CaTi2O4-type MgCr₂O₄
functional: r2SCAN0
effective isotropic shear modulus μ: 115 GPa
polycrystalline Young's modulus E: 293 GPa
Poisson's ratio (polycrystalline average): 0.276
c11: 449 GPa
c12: 119 GPa
c13: 75.7 GPa

filled skutterudite EuOs₄Sb₁₂
functional: HSEsol
spin moment per Eu atom: 6.96 Bohr magnetons
spin moment per Os atom: 0.00 Bohr magnetons

LiF
functional: r2SCAN0
remark: without LO-TO splitting
top zone-centre optical mode: 328 cm-1
measured: highest zone-centre phonon 305.2 cm⁻¹

GdPd3 [Pm-3m]
functional: B3LYP
magnetization M: 1.77 μ_B/atom
measured: saturation moment per atom 1.75 μB (cubic AuCu3 type, 1.8 K, isothermal magnetisation)

CaFeSi2O6 [C2/c]
functional: HSE06
calculated band-gap energy: 3.53 eV

HgCl [I4/mmm]
functional: HSEsol
remark: without LO-TO splitting
top zone-centre optical mode: 283 cm-1
measured: highest zone-centre phonon 270 cm⁻¹ (A1g symmetric Hg-Cl stretch, Raman)

C14 ScFe2 [P63/mmc]
functional: revPBE
ΔEf: -0.24 eV/atom

alpha-Fe₂O₃
functional: PBE
volume per atom: 10.0 Å³ per atom
measured: volume 10.06 Å³/atom (diffraction)

Ru
functional: r2SCANh
c33: 733 GPa
c44: 215 GPa
c66: 224 GPa
measured: C33 624.2 GPa (hcp), C44 181 GPa, C66 191.3 GPa (hcp, single crystal, 173 K)

monoclinic Cs₃Nb₂AsSe₁₁ [Cc, #9]
functional: r2SCAN
cohesion energy: 3.59 eV/atom

L12 TiRh₃
functional: MS2
volume per atom: 13.8 Å³ per atom
measured: volume 13.96 Å³/atom (diffraction)

rock-salt MgS [Fm-3m]
functional: B3LYP
ΔEf: -1.68 eV/atom
measured: formation enthalpy -348 kJ/mol, or -1.8 eV/atom (niningerite, 298.15 K)

alunite (KAl₃(SO₄)₂(OH)₆)
functional: B3LYP
volume per atom: 9.8 Å³ per atom
measured: volume 9.42 Å³/atom (diffraction)

BaNd2ZnO5 [I4/mcm]
functional: RPBE
remark: of the electrons alone, at long wavelengths
n: 2.18
birefringence Δn: 0.0171

rhombohedral InF₃ [R3̄c, #167]
functional: PBEsol
ΔEf: -2.50 eV/atom
measured: formation enthalpy -1189.9 kJ/mol (298 K)

chalcopyrite ZnSiAs₂
functional: revPBE
remark: of the electrons alone, at long wavelengths
n: 3.62
birefringence Δn: 0.0565
measured: refractive index 3.19 (chalcopyrite, at 10600 nm)

FeGe2 [I4/mcm]
functional: r2SCAN
lattice parameter a: 5.911 angstrom
c lattice constant: 4.918 angstrom
measured: a = 5.899, c = 4.991 Å (Fe2B type)

mixed-valence perovskite CsAuI₃, r2SCAN+rVV10 optimized structure
functional: CAM-B3LYP
calculated lowest direct bandgap: 2.73 eV
measured: band gap 1.31 eV (mixed-valence double perovskite, direct)

β-CoAl
functional: PBEsol
lattice parameter a: 2.823 angstrom
measured: a = 2.86 Å

Ag3PO4 [P-43n]
functional: optB88-vdW
volume per atom: 13.9 Å³ per atom
measured: volume 13.68 Å³/atom (diffraction)

Rb2TeI6 [Fm-3m]
functional: r2SCAN+rVV10, corrected for spin-orbit coupling
ΔEf: -0.86 eV/atom

D022 TaAl₃
functional: r2SCAN+D3
volume per atom: 15.4 Å³ per atom
measured: volume 15.75 Å³/atom (293 K, diffraction)

CeCo3B2 [P6/mmm]
functional: MS2
spin moment per Ce atom: 0.59 Bohr magnetons
spin moment per Co atom: 0.71 Bohr magnetons

trigonal CoBr₂ [P3̄m1, #164]
functional: rev-vdW-DF2
remark: in its own antiferromagnetic order
magnetization M: 0.00 μ_B/atom